| formula | symmetry | case | method | remark | result | measured |
|---|---|---|---|---|---|---|
| Ge7Si3 | #160 | - | GFN1-xTB (tight binding) | - | G_Hill 37.95 GPa; E_VRH 97.27 GPa; C11 129.9 GPa; C12 49.75 GPa; C13 43.24 GPa | - |
| NaTlGa2Te4 | #97 | - | r²SCAN | - | K_0 25 GPa | - |
| W2Co2BAs | Pmn21 | (100) surface, 6.8 Å film | LDA | - | mean density of states in a window of roughly ±0.2 eV centred on E_F 0.938 states/eV per atom | - |
| Tl4Al4P4SbAs3 | P3m1 | - | PET-MAD-S 1.6 (machine-learned potential) | - | cell volume per atom 25.9 Å^3/atom | - |
| Ga5P4As(11-20) surface | #160 | thickness t = 7.8 Å | r²SCAN | doubtful: it includes the strain energy of another functional's geometry | γ_surf 0.85 J m⁻² | - |
| fluorite-type SrF2(110) surface | - | thickness t = 8.2 Å | r²SCAN | - | mean nearest-neighbor separation 2.439 Å; vertical distance between the film's topmost and bottommost nuclei 6.129 Å; shortest interatomic distance d_min 2.409 Å | - |
| Sn4GeSeTe4 | #8 | Ge_{Sn}^0 defect (site 4 of 4), 30-atom supercell, elemental reference states | LAK | doubtful: it includes the strain energy of another functional's geometry | E_f 0.12 eV | - |
| Si2GeC | P-4m2 | - | GGA-PBE | - | cell volume per atom 15.3 Å^3/atom | - |
| MoAlB MAB phase(001) surface | - | thickness t = 7.7 Å | r²SCAN | - | theoretical E_gap 0.00 eV | bulk MoAlB (Cmcm): band gap 0 eV (a metal, no gap) |
| In2Bi | #194 | - | GGA-PBE | - | length of lattice vector a 5.499 Å; lattice constant c 6.754 Å; ρ_calc 8.236 g/cc; mean nearest-neighbor separation 3.242 Å; shortest interatomic distance d_min 3.175 Å | a = 5.473, c = 6.533 Å (hexagonal, single crystal, 150 K, single-crystal X-ray diffraction) |
| CuGaAl | #216 | Vac_{Ga}^0 defect, supercell size: 24 atoms | GGA-PBEsol | - | mean density of states in a window of roughly ±0.4 eV centred on E_F 0.309 states/eV per atom | - |
| HfMoN2 | P-6m2 | - | LDA | doubtful: it includes the strain energy of another functional's geometry | formation enthalpy -1.29 eV per atom | - |
| tetragonal AgInS2(110) surface | - | thickness t = 4.2 Å | HSE06@PBE | - | ionization potential 6.89 eV | - |
| PbCl2-type CaF2 | - | - | GGA-PBEsol | - | theoretical widest band gap in the vicinity of the Fermi level 7.703 eV; theoretical gap between the highest occupied and lowest unoccupied levels 7.703 eV | CaF2 (Fm-3m): band gap 11.92 eV |
| Sb2Se2Te | #160 | 2D form, 2 monolayers | rev-vdW-DF2 | - | mean nearest-neighbor separation 2.928 Å; thickness t measured between outermost atomic centres 16.76 Å; mean interlayer distance 9.762 Å | - |
| InAlP2(010) surface | #8 | thickness t = 4.0 Å | PBE+D3(BJ) | - | ionization potential 5.83 eV | - |